{"formula": "NaO3Ta", "sg": "R3m, rhombohedral", "xc": "r2SCAN", "mass per unit volume [g/cm3]": 6.80, "formation energy ΔEcp relative to the most competing phases [meV per atom]": 23, "cohesive energy per atom [eV per atom]": 6.39, "lab value": "NaO3Ta (Pnma): density 7.127 g/cm³ (single crystal)"}
{"formula": "F6H3N", "sg": "P1, triclinic", "xc": "HSE06+D3", "ΔEf [eV per atom]": -1.20}
{"formula": "CF5NO", "sg": "Pm, monoclinic", "xc": "the Bethe-Salpeter equation for an X-ray absorption spectrum (on r2SCAN's bands)", "N K-edge XANES first-peak cross section (BSE) [Mb]": 8.198}
{"formula": "CaLa2Si", "sg": "Pnma, orthorhombic", "xc": "PBE", "volume [Å^3/atom]": 31.8}
{"formula": "FO2V", "sg": "P1, triclinic", "xc": "r2SCAN", "mass per unit volume [g/cm3]": 3.41, "cohesive energy per atom [eV per atom]": 5.45}
{"formula": "ILaO", "sg": "P4/nmm, tetragonal", "xc": "r2SCAN", "volume [Å^3/atom]": 27.6, "lab value": "volume 26.12 Å³/atom (diffraction)"}
{"formula": "Cl3I3Sb2", "sg": "R3, rhombohedral", "xc": "r2SCAN+D4", "net magnetic moment μ [μB/atom]": 0.00}
{"formula": "In12PdY4", "sg": "Im-3m, cubic", "xc": "PBEsol", "PBEsol orientation-averaged coefficient of linear thermal expansion α at 300 K in the full quasiharmonic approximation [ppm/°C]": 17.9, "PBEsol percentage of the other modes' thermal expansion cancelled at 300 K by phonons that stiffen on expansion [%]": 0.0, "mismatch between the PBEsol mean linear thermal expansion coefficient at 300 K and 21 × 10⁻⁶ K⁻¹ [ppm/°C]": 4.8}
{"formula": "HfO4Pb", "sg": "Pca2_1, orthorhombic", "xc": "r2SCAN", "modulus of rigidity (G) [GPa]": 66, "Young's modulus of elasticity [GPa]": 173}
{"formula": "BrInSe", "sg": "C2/m, monoclinic", "xc": "r2SCAN+rVV10", "volume [Å^3/atom]": 28.1}
{"formula": "Ac3Ra", "sg": "Pm-3m, cubic", "xc": "PBEsol", "theoretical Eg [eV]": 0.00}
{"formula": "PbS4Sr3", "sg": "P4/mmm, tetragonal", "xc": "HSE06", "theoretical smallest direct gap [eV]": 1.97, "theoretical electronic band gap Eg with SOC included [eV]": 1.47}